Simulation summary

[DFT (LDA)] NiV2 (Fm-3m): volume = 14 Å3/atom
[HSE06@PBE] Ba2LaRuO6 (P-1), +2% uniaxial strain along [100]: maximum spin magnetic moment on a single atom = 1.990 μ_B [measured: unstrained Ba2LaRuO6 (P-1): ordered moment 1.96 μB (powder, for Ru, neutron diffraction)]
[DFT (r2SCAN)] KMgBi (P4/nmm, No. 129): volume = 34 Å3/atom
[DFT (r2SCAN)] TaGeSi (I4mm), +1% uniaxial strain along [110]: density of states at the Fermi energy = 0.263 states/eV per atom, average Fermi velocity = 8.441 10⁵ m/s, energy difference ΔE with respect to the unstrained lattice = 1.813 meV per atom, uniaxial stress σ (positive in tension) = 3.713 GPa
[SevenNet-l3i5+D3(BJ) (machine-learned potential)] LaBiO₃ (R3c, No. 161), [0001] axis strained uniaxially by +2%: energy difference ΔE with respect to the unstrained lattice = 0.928 meV per atom, uniaxial stress σ (positive in tension) = 0.892 GPa
[DFT (r2SCAN)] L10 PtPd, (001)-plane biaxial strain: +1.5%, cell clamped out of plane: mean density of states in a window of roughly ±0.2 eV centred on EF = 1.835 states/eV per atom, average Fermi velocity = 3.222 10⁵ m/s
[SevenNet-l3i5 (machine-learned potential)] Pb₃ZrO₅ (I4/mcm, No. 140), under 6 GPa pressure: volume = 16 Å3/atom
[DFT (PBE)] CaMnF4 (I4/mcm), +1.2% biaxial strain in the (001) plane: maximum spin magnetic moment on a single atom = 4.145 μ_B, energy difference ΔE with respect to the unstrained lattice = 1.580 meV per atom, mean in-plane normal stress in the tension-positive convention = 1.527 GPa
[PET-OMAD-S+D3(BJ) (machine-learned potential)] HfF₂I₂ (Cmmm, No. 65): lowest optical-branch frequency at the BZ center (negative for an imaginary mode) = 32.33 cm⁻¹
[PW91] Co (Im-3m): mean density of states in a window of roughly ±0.2 eV centred on EF = 1.426 states/eV per atom, average Fermi velocity = 3.313 10⁵ m/s, spin polarization ratio near the Fermi energy = -79.80 %, maximum spin magnetic moment on a single atom = 1.760 μ_B [measured: Co (Im-3m): ordered moment 1.7 μB (film, for Co)]
[HSEsol] ZrPtSe₂Te₂, isolated sheet (remark: doubtful: the step to a band edge, which was taken from another method's bands, may not hold here): calculated minimum vertical band gap = 1.000 eV
[SCAN] orthorhombic ruthenium diboride, [001] axis strained uniaxially by -1%: mean density of states in a window of roughly ±0.2 eV centred on EF = 0.196 states/eV per atom